Calculated properties

| Formula | Symmetry | Theory | Atomic volume [A^3/atom] | measured |
|---|---|---|---|---|
| B2 TiOs | Pm3̄m | MACE-MPA-0 (a learned potential that was trained on PBE), at its own relaxed structure and not DFT's | 14.8 | volume 14.47 Å³/atom (diffraction) |